Ta₂NaKS₆ [P4/mmm], external pressure of 2 GPa by PET-OMat-S (machine-learned potential) => volume 22.3 Å³/atom
VNbTa₂O₁₀ [Pm] by PET-OMat-S (machine-learned potential) => volume 13.9 Å³/atom
WAg [Cmmm] by TPSS (remark: doubtful: it relaxed to a cell whose proportions differ from the given one's by over 8%) => volume 16.3 Å³/atom
ZnCdS₂ [Pmn2₁] by PET-OMAD-S (machine-learned potential) => volume 21.8 Å³/atom
InAl₃P₄ [Amm2] by PET-OMat-S (machine-learned potential) => volume 22.1 Å³/atom
NbLi₂Se₂ [P-4m2], P-4m2-type order, 33% pairs of dissimilar atoms by SevenNet-0 (machine-learned potential) (remark: doubtful: it relaxed to a cell whose proportions differ from the given one's by over 8%) => volume 21.1 Å³/atom
18R-zinc sulfide by PBE => volume 20.2 Å³/atom; vs measured: ZnS (8-layer polytype, P63mc): volume 19.71 Å³/atom (diffraction)
Cd₄PbS₅ [I4/mmm] by PBEsol => volume 21.0 Å³/atom